DFT results

* Sn3Ge3C2 (space group R3m, rhombohedral): LDA enthalpy of formation 0.7 eV/atom
* Nb3CN2 (space group P-6m2): PBE average DOS within approximately ±0.4 eV of the Fermi level 0.384 states/eV per atom
* Zr2TiN3 (space group I4/mmm), neutral Ti vacancy, 30-atom cell: r2SCAN average outward displacement of the defect's nearest neighbors 0.117 Å, maximum displacement of a host atom from its unrelaxed position 0.153 Å
* WTeS (space group C2/m), sheet, 2 layers: LDA CBM depth below vacuum 4.0 eV
* GeZrO4 (space group Cmmm, orthorhombic): r2SCAN theoretical min. direct gap 1.946 eV
* NiZrSi2 (space group Pmn21, orthorhombic): PET-OMat-S (machine-learned potential) (remark: without LO-TO splitting) highest optical phonon frequency at Γ 404 cm-1
* hexagonal diamond Sn: PBEsol V/N 35 A^3/atom [measured: Sn (I41/amd): volume 27.05 Å³/atom (diffraction)]
* GaBP2 (space group P-4m2, tetragonal): PBE unit-cell edge length a 3.503 Å, c-axis length 5.183 Å, calculated density 3.719 g cm⁻³, mean nearest-neighbor separation 2.122 Å, mean bond length at the P site for 4-fold coordination 2.186 Å
* NaLiNb2O6 (space group R3), Mg substituting for Na, 1 in 4: PBEsol (remark: doubtful: it includes the strain energy of another functional's geometry) substitutional energy -0.5 eV
* (0 0 1) BiGa surface (space group P4/nmm, tetragonal), thickness t = 14.1 Å: MACE-MPA-0 (machine-learned potential) surface energy σ 0.1 J m⁻²
* C, P(C) in a sheet, on 1 of 32 sublattice sites: PBE (remark: doubtful: it includes the strain energy of another functional's geometry) substitutional energy 3.0 eV
* (1 1 0) SnTiSe4 surface (space group Imma, orthorhombic), thickness t = 7.8 Å: PBE theoretical min. direct gap 0.275 eV
* AuIn2, (110) film, about 9 Å thick, with Cd for the outermost Au: PBEsol mean nearest-neighbor separation 2.867 Å, vertical height h between the lowest and highest atoms 7.476 Å, distance from a substituted site to the nearest host atom in the film 2.913 Å
* Hf4S2Se3Te3 (space group P3m1, trigonal): PBE (remark: doubtful) average DOS within approximately ±0.4 eV of the Fermi level 0.130 states/eV per atom
* Nb2C (space group P-3m1, trigonal): PBE enthalpy of formation -0.6 eV/atom [measured: Nb2C (phase not stated): formation enthalpy -45.4 kcal/mol (298 K)]
* (1 1 1) Sr3Ca surface (space group Pm-3m, cubic), thickness t = 13.6 Å: PBEsol (remark: doubtful) average DOS within approximately ±0.2 eV of the Fermi level 1.248 states/eV per atom